DFT results

- ordered Sn0.25Si0.75O2 (No. 42): WC calculated minimum direct band gap 3.312 eV
- boron phosphate (BPO4) (No. 23), +1.5% [100] uniaxial strain: PBE+D3(BJ) calculated minimum direct band gap 6.101 eV
- molybdenum disulfide (MoS2), 2D sheet: PBE calculated minimum direct band gap 1.686 eV
- wurtzite aluminum antimonide (No. 186): PBE0 calculated minimum direct band gap 2.195 eV [measured: AlSb (zincblende, F-43m): smallest direct gap 2.3 eV (0 K, at zone centre)]
- 6H-SiC (P63mc): PBE calculated minimum direct band gap 3.184 eV [measured: SiC (3C, F-43m): smallest direct gap 6.0 eV (298 K)]
- aluminum chloride (AlCl3), 2D sheet, biaxial in-plane strain ε = -1%: PBE calculated minimum direct band gap 5.529 eV
- KO6ScTi2 (No. 123): PBEsol calculated minimum direct band gap 1.811 eV
- hexagonal GST (No. 164), -1% (0001) biaxial strain: HSE06 calculated minimum direct band gap 0.531 eV [measured: unstrained Ge2Sb2Te5 (hexagonal, P-3m1): optical gap 0.5 eV]
- AlGa4In3Se8 (No. 156): PBE+D3(BJ) calculated minimum direct band gap 0.621 eV
- H4Li4O10SSe (No. 1), +1% [100] uniaxial strain: HSE06@PBE calculated minimum direct band gap 6.402 eV
- AuLaO6Ti2 (No. 123), at the lattice parameters of LaAgTi2O6: HSE03 calculated minimum direct band gap 2.972 eV
- ordered Hf0.5Zr0.5S2, 2D sheet, in-plane uniaxial ε = +3%, ⊥ shortest lattice translation: PBE calculated minimum direct band gap 1.216 eV
- TaNbO5 (Pmn21): optB88-vdW calculated minimum direct band gap 2.747 eV
- RbF (Fm-3m), +2% uniaxial strain along [110]: LDA calculated minimum direct band gap 5.862 eV [measured: unstrained RbF (Fm-3m): band gap 10.4 eV]
- wurtzite AlAs (P63mc): HSE06@PBE calculated minimum direct band gap 2.385 eV [measured: AlAs (zincblende, F-43m): smallest direct gap 3.03 eV (300 K, excitonic gap, high impurity content, photoluminescence)]
- AlAs2In3P2 (No. 25): LDA calculated minimum direct band gap 0.288 eV
- GeTiO4 (F-43m), on the lattice of GeSiO4: HSE06 calculated minimum direct band gap 7.016 eV
- titanium dioxide-B: PW91 calculated minimum direct band gap 2.913 eV [measured: TiO2 (anatase, I41/amd): smallest direct gap 3.98 eV (experiment quoted from earlier work)]
- A-type scandium oxide: HSE06 calculated minimum direct band gap 5.539 eV [measured: Sc2O3 (Ia-3): band gap 6.0 eV (approximate)]
- Ba2InS5Sb (No. 36), at the lattice parameters of Ba2InSbSe5: HSE06@PBE calculated minimum direct band gap 2.407 eV
- HfLi2MoO6 (No. 146): HSE06 calculated minimum direct band gap 4.598 eV
- SnSiC2 (P-4m2), +1.6% uniaxial strain along [100]: HSE06 calculated minimum direct band gap 2.603 eV
- ordered In0.75Ga0.25P (No. 8): WC calculated minimum direct band gap 0.508 eV [measured: In0.75Ga0.25P (P63mc): band gap 1.6 eV (nanostructure, 10 K, photoluminescence assigned to band-to-band emission)]
- Hf2S10SnZr2 (No. 164): LDA calculated minimum direct band gap 1.342 eV